First-principles data

At the PET-MAD-S 1.6 (machine-learned potential) level, TaKN₂ [#122] shows a softest optical mode frequency at q = 0 (negative if unstable) of 76.14 cm^-1.

At the hybrid DFT (HSE06) level, the neutral copper interstitial (Cuᵢ) in monoclinic barium carbonate (supercell of 40 atoms) shows a largest host-atom relaxation distance of 0.297 angstrom.

According to RPA@r2SCAN, Au₃In [#225] (remark: doubtful: the cell and its end members may not have kept one structure) has an enthalpy of mixing ΔH_mix with respect to pure Im-3m gold and Im-3m indium of -148.4 meV atom⁻¹.

According to PET-MAD-S 1.6+D3(BJ) (machine-learned potential), an atomically thin sheet of InLuI₆ [#5] (1 monolayer) has an E_f of -1.29 eV atom⁻¹.

According to HISS, the neutral boron interstitial (Bᵢ) in Ga₅Mg [#12] (supercell of 36 atoms) has a density of electronic states g(E) within roughly 0.4 eV on either side of the Fermi level of 0.304 states/eV per atom.

According to DFT (r2SCAN), WC-type ZrSe [P-6m2] has a lattice parameter a of 3.579 angstrom, a c-axis lattice parameter of 3.627 angstrom, a volumetric mass density of 7.021 g/cm3, a mean nearest-neighbour (NN) spacing of 2.750 angstrom and an average nearest-neighbor distance around Se (CN = 6) of 2.750 angstrom.

At the mBEEF level, an atomically thin sheet of TiHf₃S₅Se₃ [#8] (1 monolayer) shows a calculated electronic band gap of 0.86 eV.

According to r2SCAN+SOC, Bi₂SnBa₂ [#127] (remark: doubtful) has a density of electronic states g(E) within roughly 0.2 eV on either side of the Fermi level of 0.445 states/eV per atom.

According to r2SCAN+D4, BeLiAs(11-20) [#186] (3.8 Å thin film) has a CBM depth below vacuum of 2.60 eV.

According to hybrid DFT (HSE06), a neutral scandium vacancy (VSc) in Al₄FeSc₂Si₂ [#139] (supercell of 36 atoms) has a density of electronic states g(E) within roughly 0.4 eV on either side of the Fermi level of 0.332 states/eV per atom.

According to r2SCAN+rVV10, NiCoAs(010) [#62] (3.5 Å thin film) has a density of electronic states g(E) within roughly 0.2 eV on either side of the Fermi level of 0.815 states/eV per atom, a spin polarisation near the Fermi level of -18.64 % and a maximum site-projected spin moment of 1.777 μ_B.

At the MACE-MPA-0 (machine-learned potential) level, a substitutional phosphorus impurity at the nitrogen site (PN) in In₂Zr₆N [#225] (1 in every 4 substituted) shows a substitution energy of 1.57 eV.

According to DFT (r2SCAN), a neutral nickel vacancy (VNi) in CuNiSr₂ [#160] (supercell of 28 atoms) has an average outward relaxation of the first-neighbor shell around the defect of 0.172 angstrom and a largest host-atom relaxation distance of 0.172 angstrom.

According to DFT (LDA), an atomically thin sheet of MoWO₆ [#6] (1 monolayer) (remark: doubtful) has an ionisation energy of 8.46 eV.

According to DFT (r2SCAN), a substitutional radium impurity at the rubidium site (RaRb) in ZrCu₂Rb₂S₄ [#2] (1 in every 6 substituted) has a substitution energy of -0.76 eV.

At the DFT (LDA) level, a substitutional oxygen impurity at the sulfur site (OS) in In₂Ag₂SSe₃ [#5] (1 in every 4 substituted) (remark: doubtful: it includes the strain energy of another functional's geometry) shows a substitution energy of -0.61 eV.

According to DFT (r2SCAN), Pb substituting for Na in Na2SnF6 [P-31m] (1 in 6) has a lattice parameter a of 5.610 angstrom, a c-axis lattice parameter of 4.771 angstrom, an average distance from the impurity site to the 6 nearest atoms of 2.440 angstrom and a change in average atomic volume of 7.423 %.

At the HSEsol level, Au₃Sr₇ [#186] shows a density of electronic states g(E) within roughly 0.4 eV on either side of the Fermi level of 0.648 states/eV per atom.

At the DFT (LDA) level, ZrNb3Al2C2 [P3m1] shows a density of electronic states g(E) within roughly 0.2 eV on either side of the Fermi level of 0.396 states/eV per atom.

According to DFT (r2SCAN), Zr2CoNiGe2 [Pmc21] has an E_f of -0.74 eV atom⁻¹.

According to DFT-PBEsol, Au₅Hf(100) [#12] (8.8 Å thin film) has a density of electronic states g(E) within roughly 0.2 eV on either side of the Fermi level of 0.526 states/eV per atom.

According to hybrid DFT (HSE06), the (100) surface of Cd2HgSSe2 [I-4m2] (4.3 Å film) has an ionisation energy of 6.03 eV.

According to hybrid DFT (HSE06), Al₃Ga₂BSb₆ [#8] has a calculated electronic band gap of 0.57 eV.

According to r2SCAN+D3(BJ), the (11-20) surface of RbHS [R3m] (7.7 Å film) has a CBM depth below vacuum of 1.24 eV.

At the DFT-PBEsol level, a substitutional mercury impurity at the silver site (HgAg) in Zn₂AgSc₄Mg [#166] (x_Hg = 14.3%) shows a density of electronic states g(E) within roughly 0.4 eV on either side of the Fermi level of 0.921 states/eV per atom.

According to r2SCAN+SOC, Al substituting for Pb in Pb2TiNbO6 [Fm-3m] (1 in 8) has a substitution energy of 0.74 eV.

In experiments on Cs2NaFeCl6 (Fm-3m), the optical gap is 2.48 eV (at 90 K, by optical absorption, on a single crystal). At the AM05 level, a substitutional bromine impurity at the chlorine site (BrCl) in cesium sodium iron chloride [#139] (1 in every 18 substituted) shows a calculated widest DOS gap near the Fermi level EF of 0.556 eV and a calculated energy gap between occupied and unoccupied states of 0.556 eV.

According to DD-r2SCANH, Te substituting for S (site 2 of 2) in Cd5OS4 [I-4m2] (1 in 12) has a calculated widest DOS gap near the Fermi level EF of 1.987 eV and a calculated energy gap between occupied and unoccupied states of 1.987 eV.

At the r2SCAN+D3(BJ) level, a substitutional zinc impurity at the palladium site (ZnPd) (next to 11 Ag and 1 Pd) in Ag₁₃Pd₃ [#38] (1 in every 6 substituted) shows a density of electronic states g(E) within roughly 0.4 eV on either side of the Fermi level of 0.261 states/eV per atom.

According to DFT (r2SCAN), a substitutional indium impurity at the germanium site (InGe) in Sc₂GeSe₄ [#141] (1 in every 4 substituted) has a lattice parameter a of 8.004 angstrom, a c-axis lattice parameter of 11.32 angstrom, an average distance from the impurity site to the 4 nearest atoms of 2.671 angstrom and a change in average atomic volume of 0.360 %.

Measurements on Au2Tm (I4/mmm) find a volume of 19.69 Å³/atom (diffraction). According to DFT (r2SCAN), Au₂Tm [#139] has an average volume per atom of 20.8 Å^3/atom.

At the SOGGA level, Ni₃PdPtFe₅ [#38] shows a density of electronic states g(E) within roughly 0.2 eV on either side of the Fermi level of 0.621 states/eV per atom, a spin polarisation near the Fermi level of -42.17 % and a maximum site-projected spin moment of 2.783 μ_B.